CsRbMoO4 (space group P-3m1) by r2SCAN meta-GGA → ω_max(Γ) without LO-TO splitting 920 cm-1, frequency ω of the phonon with the highest infrared intensity 822 cm-1, ratio of strongest-line to total infrared intensity (I_max/I_tot) 53 %, maximum IR mode intensity 1505 km/mol per formula unit, summed intensity of all IR-active modes per unit volume 18.50 km/mol per Å³
BBaOs (space group P4/nmm), wavelength: 1000, thickness: 10 by r2SCAN meta-GGA → lowest principal plasma energy 1.51 eV, intermediate principal plasma energy normalized to the largest 1, optical reflectance for 1000 nm light 39 %, −Re(ε)/Im(ε) at a wavelength of 1000 nm 0.15, L* 60, a* -4
lithium hexafluoroferrate (space group R3) by HSE06 hybrid DFT → E_form -2.92 eV/atom
AcHO (space group Pnma) by r2SCAN meta-GGA → volume per atom 17.5 Å³/atom
Br₂Cl₂GePb (space group P2₁/m) by rev-vdW-DF2 → net spin moment 0.00 μ_B/atom
Li4H (space group Pm-3m) by r2SCAN meta-GGA → volume per atom 15.1 Å³/atom
B₁₀Mg₃Ti₂ (space group P6/mmm) by r2SCAN meta-GGA → 300 K resistivity of 8-nm-wide square nanowires calculated with the r²SCAN functional 16.9 uOhm cm
Rb₃S₄Ta (space group Pnma) by HSE06 hybrid DFT → calculated E_gap 3.83 eV
K2Na4S3 (space group I4/mmm) by HSE06 hybrid DFT → calculated E_gap 3.45 eV
Cl₃GaMg (space group R3̄) by vdW-DF3-opt2 → volume per atom 25.4 Å³/atom
H₂NaO₄V (space group Fdd2) by r2SCAN meta-GGA → E_form -1.92 eV/atom
2H-niobium diselenide by r2SCAN meta-GGA (remark: the magnetic order is undecided) → net spin moment 0.30 μ_B/atom
HfMg (space group P4/nmm) by DFT (PBEsol) → intrinsic resistivity at 300 K 18.4 uOhm cm
MgP₂SrZn (space group P3m1) by r²SCAN+rVV10 → volumetric mass density 3.68 g/cm³, decomposition energy ΔEd (compound minus competing phases) 4 meV per atom, cohesive energy of the solid 3.50 eV/atom
Bi₄O₇ (space group P2₁2₁2₁) by r²SCAN+rVV10 → calculated E_gap 1.25 eV; vs measured: Bi4O7 (P-1): band gap 1.82 eV (powder, UV-vis diffuse reflectance)
Hf₉Li₂Mg₄N₁₄ (space group C2/m) by r²SCAN+rVV10, for the best-conducting or the mean polarisation (remark: above a zero of ε1 at 1.32 eV that is too damped to count) → first plasmon energy Ep (best-conducting or mean polarisation) 21.37 eV
MoBr2F (space group C2/m) by rev-vdW-DF2 → volume per atom 22.9 Å³/atom
NiMnO2 (space group R-3m) by a learned potential, Reuss's bound at 300 K, on a structure that the potential relaxed and DFT didn't → Reuss bulk modulus at 300 K from a machine-learning interatomic potential 179.4 GPa
CeCl₂F₆ (space group Cm) by r²SCAN+rVV10 → volumetric mass density 3.76 g/cm³, decomposition energy ΔEd (compound minus competing phases) 105 meV per atom, cohesive energy of the solid 3.73 eV/atom
anti-CdCl2-type caesium oxide by r²SCAN+rVV10 → volumetric mass density 4.89 g/cm³, decomposition energy ΔEd (compound minus competing phases) -151 meV per atom, cohesive energy of the solid 2.66 eV/atom; vs measured: density 4.65 g/cm³ (hexagonal, 298 K), cohesive energy 2.5 eV per atom
N₃NbTi₂ (space group P3̄m1) by r2SCAN meta-GGA → volume per atom 9.9 Å³/atom
Cs3TlF6 (space group P21/c) by r2SCAN meta-GGA → volume per atom 23.6 Å³/atom; vs measured: Cs3TlF6 (I4/mmm): volume 22.22 Å³/atom (diffraction)
Ge₃Ni₄P₉ (space group P1), NM calculation by r2SCAN meta-GGA → volume per atom 15.4 Å³/atom
Bi₂Br₃Cl₃ (space group R32) by HSE06 hybrid DFT → calculated min. direct gap 2.82 eV